First-principles data

| Compound | Symmetry | System | Theory | Result |
|---|---|---|---|---|
| CuV2O6 | P21/c | (120) surface | r2SCAN | surface energy 0.57 J/m² |
| Sb2 Tc1 | Pnnm, No. 58 | - | PBEsol | magnetic moment 0.23 μB per atom |
| Cl36 Li1 Pu6 Rb5 | R3, No. 146 | - | r2SCAN+U | volume 33.7 Å³ per atom |
| Cu2 I4 Mg1 | P3̄m1, No. 164 | - | r2SCAN+rVV10 | bulk modulus 22 GPa |
| C15 NbCo2 | Fd-3m | interstitial O | r2SCAN | change of the cell's net moment with one O atom added 0.16 μB |
| TaRe2C2 | P63/mmc | - | r2SCAN | volume 11.5 Å³ per atom |
| C4 Hf5 Ta1 | C2/m, No. 12 | (001)-oriented surface | r2SCAN | work function 3.28 eV |
| Al1 B2 Ta2 | Pmmn, No. 59 | - | r2SCAN | density 11.42 g/cm³; energy above competing phases 34 meV/atom; cohesive energy 7.03 eV/atom; states at Fermi level 0.24 per eV per atom |
| ordered Rb₀.₅K₀.₅AlTaO₃F₃ | Cm, No. 8 | - | HSE06 | calculated least direct gap 6.04 eV |
| Ge2 Na1 Nb2 O1 Zr2 | P4/nmm, No. 129 | - | PBEsol | volume 17.6 Å³ per atom |
| Ba2 Ge1 Pd1 Si2 | Pmm2, No. 25 | - | r2SCAN+rVV10 | magnetic moment 0.00 μB per atom |
| MnV2O7 | Cc | pH: 7 | a Pourbaix diagram (r2SCAN+U, with tabulated energies of ions and oxides) | driving force to decompose in water at pH 7 and 1.23 V 0.09 eV per atom; share of its atoms other than O and H that dissolve or leave as gas at pH 7 and 1.23 V 67 %; volume of the solids with oxygen that it turns into at pH 7 and 1.23 V, over its own 0.2 |
| Hf6 N9 Sc2 | P3̄1m, No. 162 | - | r2SCAN | shear modulus 159 GPa; Young's modulus 385 GPa |
| Cu2 Ir3 Pt19 Si12 | P4̄2m, No. 111 | - | r2SCAN | bulk modulus 227 GPa |
| C5 Ta1 Ti2 W2 | P6₃/mmc, No. 194 | - | r2SCAN | magnetic moment 0.00 μB per atom |
| Mg2PaN3 | C2/m | - | HSE06 | calculated band gap 3.16 eV |